Simulation summary

| Formula | Space group | System | Functional | Remark | Result | experiment |
|---|---|---|---|---|---|---|
| Y₃Se₄ | R-3m, No. 166 | - | rVV10 | - | bulk modulus 39 GPa | - |
| UReB₃ | P6₃/mmc, No. 194 | - | DFT-r2SCAN | - | a-axis length 5.061 angstrom; lattice constant c 5.097 angstrom; ρ_calc 13.41 g cm⁻³; mean NN distance 2.011 angstrom; shortest B nearest-neighbour distance 1.724 angstrom; distance from boron to the furthest atom in its first coordination sphere 1.724 angstrom | a = 5.083, c = 5.095 Å (diffraction) |
| ZnSnSSe | P6₃mc, No. 186 | (0001) plane strained biaxially by +0.5% | r2SCAN+rVV10 | - | electron band mass 0.43 m0 | - |
| MgHg₃S₄ | C2/m, No. 12 | - | PET-OMAD-S (machine-learned potential) | without LO-TO splitting | highest phonon wavenumber at q = 0 (without LO–TO splitting) 324 cm⁻¹ | - |
| HfAuB₄ | P6/mmm, No. 191 | - | MS2 | - | DOS within ~0.2 eV of EF 0.322 states/eV per atom | - |
| Ca2CdO3 | P-3m1 | - | DD-PBE0 | - | calculated Eg (direct) 4.719 eV | - |
| Mn₃Co₄Ga | I4/mmm, No. 139 | - | DFT-PBEsol | - | DOS within ~0.4 eV of EF 0.728 states/eV per atom; near-EF spin polarization 64.00 %; maximum spin magnetic moment on a single atom 2.691 Bohr magnetons; total energy with respect to the P4/mmm-ordered phase 13.65 meV/atom | - |
| TiCu₃ | Pm-3m, No. 221 | - | DFT-r2SCAN | - | mean atomic volume 13.1 Å³ per atom | - |
| Sb₆WO₁₂ | R-3, No. 148 | - | PET-OMat-S (machine-learned potential) | without LO-TO splitting | highest phonon wavenumber at q = 0 (without LO–TO splitting) 805 cm⁻¹ | - |
| MgTiBr₆ | R-3, No. 148 | - | GW (G0W0@PBE) | - | calculated E_gap 2.87 eV | - |
| MgTi3Ru4 | R-3m | -1% biaxial strain in the (0001) plane | DFT-r2SCAN | - | perpendicular strain ε⊥ along the (0001) normal 1.067 % | - |
| Sn3Bi2Se3Te3 | C2/m | +1% biaxial strain in the (010) plane | DFT-r2SCAN | - | calculated E_gap 0.00 eV | - |
| Al₂Ga₂STe₅ | Cm, No. 8 | - | SevenNet-l3i5 (machine-learned potential) | - | bulk modulus 23 GPa | - |
| HfFe₂Al | Fm-3m, No. 225 | uniaxial [110] strain of -2% | DFT-PBEsol | - | DOS within ~0.2 eV of EF 1.015 states/eV per atom; average Fermi velocity 2.101 10⁵ m/s; near-EF spin polarization -69.47 %; maximum spin magnetic moment on a single atom 0.501 Bohr magnetons; E(ε) − E(0) 4.377 meV/atom; uniaxial stress (tension positive) -5.373 GPa | - |
| Ag₂MgSiO₄ | I-4, No. 82 | under 4 GPa | DFT-HSE06 | - | electron band mass 0.40 m0 | - |
| KSbBr₄ | C2/m, No. 12 | - | DFT-r2SCAN | doubtful | electron band mass 0.69 m0 | - |
| Ba₄NiBiO₈ | Cmmm, No. 65 | uniaxial [001] strain of +3% | MACE-MPA-0 (machine-learned potential) | - | E(ε) − E(0) 4.504 meV/atom; uniaxial stress (tension positive) 2.753 GPa | - |
| C₁₄H₁₄N₄O₆ | P-1, No. 2 | uniaxial [100] strain of +1.5% | HLE16 | - | calculated Eg (direct) 2.134 eV | - |
| CdI2-type vanadium ditelluride | - | FM ordering | RPA@PBEsol | doubtful: it includes the strain energy of another functional's geometry | heat of formation -0.40 eV per atom | - |
| CrNb4 | I4/m | - | MACE-MPA-0 (machine-learned potential) | - | Hill shear modulus 23.33 GPa; VRH Young's modulus 67.29 GPa; c11 261.5 GPa; c12 185.0 GPa; c13 137.9 GPa; c33 292.1 GPa | - |
| Sn₄GeTe₅ | I4/mmm, No. 139 | +3% strain along the [001] axis, no transverse cell relaxation | DFT-PBEsol | - | E(ε) − E(0) 9.992 meV/atom; uniaxial stress (tension positive) 3.376 GPa | - |
| YRh₂GaGe | P4/nmm, No. 129 | - | DFT-HSE06 | - | DOS within ~0.2 eV of EF 0.470 states/eV per atom | - |
| V₅MnOs₄ | P4/mmm, No. 123 | lattice parameters set to V₅MnFe₄ values | DFT-r2SCAN | - | DOS within ~0.2 eV of EF 1.075 states/eV per atom | - |
| CsCaSbCl₆ | P312, No. 149 | - | DFT-HSE06 | - | mean atomic volume 37.3 Å³ per atom | - |